Calculated properties

trigonal ordered Ga$_{0.5}$Al$_{0.5}$As [P3m1], -2% (0001) biaxial strain by SevenNet-0+D3(BJ) (machine-learned potential) -> mean atomic volume 22.3 Å^3/atom
hexagonal NiRu$_2$ [P$\bar{6}$2m] by DFT-PBEsol -> theoretical density 11.60 g/cc, average distance from each atom to its closest neighbor 2.565 Å, a-axis length 4.563 Å, unit cell dimension c 4.141 Å, average Ni-site bond length (12 nearest neighbors) 2.597 Å
monoclinic hafnia (HfO$_2$) [C2/m] by DFT-PBEsol (remark: doubtful) -> hole conductivity effective mass (directional harmonic mean) 4.000 m_e
Y2NBr3 [Ibam], at 4.5 GPa by SevenNet-l3i5 (machine-learned potential) -> mean atomic volume 23.2 Å^3/atom
hexagonal ReSSe [P6$_3$mc] by LAK -> density of states N(E) averaged over approximately E$_F$ ± 0.2 eV 0.680 states/eV per atom
L10 iron platinum [P4/mmm] by DFT-PBE -> mean atomic volume 14.0 Å^3/atom [expt.: volume = 13.80 Å³/atom (diffraction)]
monoclinic ordered Ga$_{0.25}$Al$_{0.75}$As [Cm], +4.5% [001]/[010] shear strain by PET-MAD-S 1.6 (machine-learned potential) -> strain-induced change in total energy 5.682 meV/atom, σ$_{shear}$ 1.827 GPa
orthorhombic ordered Hf$_{0.25}$Zr$_{0.75}$O$_2$ [C222] by DFT-PBE -> largest Hf–ligand distance in the first coordination shell 2.149 Å
rhombohedral AlSc$_2$N$_3$ [R3], at the lattice parameters of In$_2$AlN$_3$ by DFT-PBEsol (remark: doubtful) -> CBM effective mass 1.14 m_e
27R-silicon carbide, -2.4% (0001) biaxial strain by MACE-MPA-0 (machine-learned potential) -> mean atomic volume 10.1 Å^3/atom [expt.: unstrained SiC (27-layer polytype, R3m): volume = 10.34 Å³/atom (diffraction)]
orthorhombic GeSi$_2$O$_6$ [C222], under 12 GPa by DFT-PBE (remark: doubtful) -> lattice parameter b 8.412 Å, unit cell dimension c 5.748 Å
La2Si2O7 [Fd-3m], -0.8% uniaxial strain along [001] by DFT-HSE06 -> computed VBM–CBM gap 5.50 eV
monoclinic AlGaPSb [Cm] by DFT-PBE -> theoretical density 4.123 g/cc, average distance from each atom to its closest neighbor 2.474 Å, a-axis length 15.31 Å, lattice parameter b 4.125 Å, unit cell dimension c 7.170 Å, angle between the a and c axes of the conventional cell 117.5 deg
Pb2Sn2TeSSe2 [P4/mmm], ε_biax = +1.5% in the (100) plane by DFT-PBEsol -> strain-induced change in total energy 3.651 meV/atom, average in-plane stress (σ$_{xx}$ + σ$_{yy}$)/2 (tensile > 0) 1.340 GPa
rock-salt cadmium sulphide [Fm$\bar{3}$m], +4.5% (001) biaxial strain, out-of-plane dimension fixed by DFT-PBEsol -> average distance from each atom to its closest neighbor 2.703 Å, smallest first-neighbour distance of cadmium 2.703 Å, largest Cd–ligand distance in the first coordination shell 2.824 Å
CuAlTi2O6 [R3], -2.25% biaxial strain in the (0001) plane, other dimensions held by DFT-r2SCAN (remark: doubtful) -> CBM effective mass 2.90 m_e
D023 HfAl3 [I4/mmm], +1.5% biaxial strain in the (100) plane by DFT-PBE -> density of states N(E) averaged over approximately E$_F$ ± 0.2 eV 0.286 states/eV per atom, strain-induced change in total energy 5.241 meV/atom, average in-plane stress (σ$_{xx}$ + σ$_{yy}$)/2 (tensile > 0) 3.185 GPa
orthorhombic ZrMg$_2$O$_4$ [Imma], uniaxial [010] strain of +3%, laterally clamped by DFT-PBEsol -> CBM effective mass 1.33 m_e
cubic AlZr$_2$Hf [Fm$\bar{3}$m] by WC -> density of states N(E) averaged over approximately E$_F$ ± 0.2 eV 1.401 states/eV per atom, mean Fermi velocity ⟨v$_F$⟩ 2.527 10⁵ m/s
hexagonal CdSiSe$_2$ [P$\bar{6}$m2] by DFT (LDA) -> mean atomic volume 24.0 Å^3/atom
orthorhombic Fe$_4$RbBaAs$_4$ [Cmmm], FM by DFT (LDA) (remark: doubtful: it includes the strain energy of another functional's geometry) -> formation energy -0.50 eV atom⁻¹
monoclinic Ti$_3$Zr$_2$HfN$_6$ [Cm], +1.5% (001) biaxial strain by DFT-PBEsol -> computed VBM–CBM gap 0.00 eV
tetragonal ZnCd$_2$MgSe$_4$ [I$\bar{4}$] by PET-OMAD-S+D3(BJ) (machine-learned potential) -> c$_{44}$ 22.90 GPa, Poisson's ratio from the Hill-averaged bulk and shear moduli 0.370, longitudinal sound speed in the polycrystalline material 3.886 km s⁻¹, v$_t$ (polycrystal) 1.763 km s⁻¹, elastic-constant Debye temperature T$_D$ 201.7 K
tetragonal In$_3$CuAs$_2$Se$_2$ [P$\bar{4}$m2] by PET-OMAD-S (machine-learned potential) -> mean atomic volume 26.1 Å^3/atom
monoclinic molybdenum diselenide (MoSe$_2$) [P2$_1$/m] by rev-vdW-DF2 -> mean atomic volume 20.9 Å^3/atom
hexagonal ZrCo$_6$SiGe$_5$ [P6mm] by PET-OMat-S (machine-learned potential) -> c$_{44}$ 78.13 GPa, Poisson's ratio from the Hill-averaged bulk and shear moduli 0.263, longitudinal sound speed in the polycrystalline material 6.096 km s⁻¹, v$_t$ (polycrystal) 3.458 km s⁻¹, elastic-constant Debye temperature T$_D$ 485.8 K
Ta2HfNbCo6Ge2 [P3m1] by DFT-PBE -> mean atomic volume 13.5 Å^3/atom
InGaS3 [R3c] by GW (G0W0 from PBEsol) -> computed minimum direct band gap 1.080 eV [expt.: InGaS3 (P61): band gap = 2.73 eV (imaging spectroscopic ellipsometry)]
orthorhombic NbTa$_2$HfO$_8$ [Imm2] by DFT-PBEsol -> density of states N(E) averaged over approximately E$_F$ ± 0.4 eV 0.380 states/eV per atom
cubic tungsten disulphide (WS$_2$) [Pa$\bar{3}$], under 1 GPa by DFT (LDA) (remark: doubtful: it includes the strain energy of another functional's geometry) -> enthalpy difference with respect to the 2H (trigonal prismatic) structure 649.8 meV/atom
In2Ga5P7 [R3m], +1.5% uniaxial strain along [1-100] by GFN1-xTB (tight binding) -> strain-induced change in total energy 1.488 meV/atom, uniaxial stress σ (positive in tension) 1.394 GPa
δ-iron(II) selenide by DFT-PBEsol -> density of states N(E) averaged over approximately E$_F$ ± 0.2 eV 1.122 states/eV per atom, mean Fermi velocity ⟨v$_F$⟩ 2.966 10⁵ m/s, electron spin polarization in an energy window around E$_F$ -43.75 %, maximum atom-resolved spin moment 2.279 μ_B